Computed values

* Al2InBN4 (P-42m), at 10 GPa: r2SCAN50 calculated band gap 6.54 eV
* HRhO2 (Pmn21): r2SCAN+D3(BJ) calculated band gap 0.95 eV
* Zn3Ir (I4/mmm): HSEsol calculated band gap 0.00 eV
* MgSiO3 (R3c), at 3 GPa: BLYP+D3(BJ) calculated band gap 5.90 eV [experiment: MgSiO3 (enstatite, Pbca) at ambient pressure: band gap 8.8 eV (300 K, normal-incidence specular reflectance)]
* Ru3V5 (Cmmm): DFT-HSE06 calculated band gap 0.00 eV
* chalcopyrite CdGeAs2, at 2 GPa: DFT-HSE06 calculated band gap 0.64 eV [experiment: CdGeAs2 (chalcopyrite, I-42d) at ambient pressure: band gap 0.53 eV (298 K)]
* BiKRbCs (F-43m), on the lattice of CsRbKSb: LDA (VWN) calculated band gap 0.36 eV
* Ca3Ag (P-6m2), on the lattice of Ca3Mg: DFT-HSE06 calculated band gap 0.00 eV
* AlGaInSb3 (Cm): mBEEF calculated band gap 0.54 eV
* Zr2GeN (P63/mmc): HSE03+SOC calculated band gap 0.00 eV
* Mo3V2Zr (P2/m): HISS calculated band gap 0.00 eV
* Ca2O2BrCl2 (C2/m): DFT-HSE06 calculated band gap 0.00 eV
* SrZn4 (I4/mmm): HSE12 calculated band gap 0.00 eV
* CdSn4SeTe4 (R3m), on the lattice of Sn4GeSeTe4: DFT-HSE06 calculated band gap 0.20 eV
* CuBaBSe3 (C2/m), at 4 GPa: DFT-HSE06 calculated band gap 1.46 eV
* tetragonal SrC2 (I4/mmm), -1.2% biaxial strain in the (110) plane: DFT-HSE06 calculated band gap 2.93 eV
* MnCuYGe2 (I-4m2): r2SCAN+rVV10 calculated band gap 0.00 eV
* Ta2O5 (Pmmn), +1% uniaxial strain along [001]: DFT-PBEsol calculated band gap 2.40 eV [experiment: unstrained Ta2O5 (phase not stated): band gap 4.0 eV]
* AlAu2Sc (Fm-3m): DFT-r2SCAN calculated band gap 0.00 eV [experiment: band gap 0 eV (a metal, no gap)]
* Al3Sc4N7 (R3m): HSE12s calculated band gap 1.50 eV
* WVTi2N2 (P4mm): r2SCAN+SOC calculated band gap 0.00 eV
* In2YNaBr6 (R3), +3.6% shear strain between [0001] and [11-20]: DFT-HSE06 calculated band gap 4.33 eV
* Pd2ScLi (P4/mmm): SCAN calculated band gap 0.00 eV
* Bi2HgF8 (C2/m): GW (G₀W₀@HSE06) calculated band gap 6.23 eV